Computed values

When tetragonal AlB₂P₂As (I-4m2) (+2% biaxial strain in the (001) plane, other dimensions held) is calculated with evGW0@r2SCAN, the calculated band gap is 1.6 eV.
When cubic titanium disulfide is calculated with DFT-PBEsol, the V/N is 19 Å^3/atom. As measured, TiS2 (C2/m) has a volume of 39.12 Å³/atom (diffraction).
When tetragonal Ba₃Ti₂S₇ (I4/mmm) (at 2 GPa) is calculated with PET-OMAD-S (machine-learned potential), the V/N is 23 Å^3/atom.
When monoclinic GaIn₃As₂BiSb (Cm) is calculated with DFT-r2SCAN, the wavenumber of the lowest-lying optical phonon at the Brillouin zone centre (negative if imaginary) is 28.02 cm⁻¹.
When orthorhombic magnesium molybdate (Cmcm) is calculated with rVV10, the wavenumber of the lowest-lying optical phonon at the Brillouin zone centre (negative if imaginary) is 111.2 cm⁻¹.
We ran DFT-PBEsol on NaMgBN2 (I-4m2) and found that its highest Γ-point phonon frequency of the simulation cell is 1699 cm⁻¹.
We ran DFT-HSE06 on tetragonal CaCu₂Zn₂ (I4/mmm) and found that its bulk modulus B is 60 GPa.
When tetragonal Pt₈Ag (I4/mmm) is calculated with DFT-PBEsol, the calculated band gap is 0.0 eV.